When B₅N₄Sb (I4̄, tetragonal) is calculated with PET-MAD-S 1.6+D3(BJ) (machine-learned potential), the cell volume per atom is 8.0 Å³ per atom.

When MnGa₂SO₃ (P1, triclinic) is calculated with DFT-HSE06 (remark: not the ground state), the cell volume per atom is 15.4 Å³ per atom.

We ran optB86b-vdW on Mo₃WN₈ (P6̄m2, hexagonal) and found that its cell volume per atom is 9.5 Å³ per atom.

When InGaPSb (Pmm2) is calculated with DFT (LDA), the cell volume per atom is 26.1 Å³ per atom.

In the lab, ICl3 (P-1) at ambient pressure shows a volume of 30.47 Å³/atom (diffraction). We ran PBEsol+D3 on iodine(III) chloride (P1̄, triclinic) (at p = 2 GPa) and found that its cell volume per atom is 24.4 Å³ per atom.

When TiMoGeC3 (P3m1) is calculated with PET-MAD-S 1.6 (machine-learned potential), the cell volume per atom is 12.7 Å³ per atom.

We ran MS1 on Cd₅Se₂Te₃ (R3m, rhombohedral) and found that its cell volume per atom is 32.7 Å³ per atom.

We ran DFT-PBEsol on CsAg₂RhF₆ (R3̄, rhombohedral) (+1.6% [112̄0] uniaxial strain) and found that its cell volume per atom is 17.4 Å³ per atom.

We ran DFT-r2SCAN on Ca6Al2C (C2/m) and found that its cell volume per atom is 29.4 Å³ per atom.

When unstrained Co2B (I4/mcm) is measured, the volume is 8.85 Å³/atom (diffraction). When Co2B (I4/mcm) (+1.6% biaxial strain in the (001) plane) is calculated with MACE-MPA-0 (machine-learned potential), the cell volume per atom is 8.8 Å³ per atom.

In experiments on unstrained BaNiO3 (P63/mmc), the volume is 13.20 Å³/atom (diffraction). We ran rev-vdW-DF2 on hexagonal perovskite barium nickel trioxide ((0001) in-plane biaxial strain of +2%) and found that its cell volume per atom is 14.0 Å³ per atom.

We ran PET-OMAD-S+D3(BJ) (machine-learned potential) on BaSWO₆ (P3, trigonal) and found that its cell volume per atom is 14.9 Å³ per atom.